Compound & Space group & Case & Method & Result & measured \\
\hline
Be$_2$AuCrO$_4$ & R$\bar{3}$m, rhombohedral & - & r2SCAN+U & volume 9 Å³ per atom & - \\
Li$_2$WO$_4$-IV & - & - & hybrid DFT (HSE06) & volume 10 Å³ per atom & volume = 10.36 Å³/atom (diffraction) \\
Ca(IO$_3$)$_2$ & P$\bar{3}$, trigonal & - & hybrid DFT (HSE06) & computed band gap 5.1 eV & - \\
perovskite SrHfS$_3$ & Pnma, orthorhombic & - & HSE06, on r2SCAN's cells & slope of the HSE06 band gap with pressure -12 meV per GPa; HSE06 gap's slope with the logarithm of the volume 0.94 eV & - \\
Sb$_2$S$_3$ & P2$_1$/m, monoclinic & - & a learned potential, which relaxed it where DFT didn't & volume, as a learned potential alone relaxes it 26.49 Å³ per atom; formation energy, as a learned potential alone relaxes it -0.266 eV per atom; energy above rivals, as a learned potential alone relaxes it 48 meV per atom & - \\
CsCu$_2$Br$_3$ & Cmcm, orthorhombic & - & HSEsol & computed band gap 3.1 eV & optical gap = 3.89 eV (powder, photoluminescence excitation peak at room temperature) \\
Cs2Pt3S4 & Fmmm & - & hybrid DFT (HSE06) & volume 28 Å³ per atom & volume = 26.22 Å³/atom (diffraction) \\
K2CoPdF6 & P-1 & element: Pd & PBEsol+U+V (U and V by linear response) & band gap by PBEsol+U+V 3.73 eV & - \\
ScZrBr4F2 & Cmmm & - & hybrid DFT (HSE06) & computed least direct gap 1.39 eV & - \\
GaAl$_2$CrO$_6$ & R3, rhombohedral & - & r2SCAN+U & largest atomic moment 2.41 μB; lead of parallel spins over the best other order -36 meV per magnetic atom & - \\
CoHfF$_6$ & P312, trigonal & - & r2SCAN+U & formation energy -3.4 eV per atom & - \\
SrMnSb$_2$ & Pnma, orthorhombic & - & r2SCAN+rVV10 & largest atomic moment 4.13 μB; magnetisation 0.00 T; size of the spin polarisation at Fermi level 0.0 %; lead of parallel spins over the best other order -333 meV per magnetic atom & ordered moment = 3.8 μB (orthorhombic Pnma, for Mn, neutron diffraction) \\
FePd$_2$Te$_2$ & Ibam, orthorhombic & - & DFT (r2SCAN) & net magnetic moment 0.6 μB per atom & - \\
Gd$_3$Sn$_2$Si & Cmcm, orthorhombic & - & DFT (r2SCAN) & largest atomic moment 7.22 μB; magnetisation 0.00 T; size of the spin polarisation at Fermi level 0.0 %; lead of parallel spins over the best other order -14 meV per magnetic atom & - \\
LiBeCl$_3$ & C222$_1$, orthorhombic & - & DD-r2SCANH & excess of the least direct gap over the band gap by DD-r2SCANH 0.09 eV & - \\
Rh3ZnAl2 & P-3m1 & - & DFT (r2SCAN) & computed band gap 0.0 eV & - \\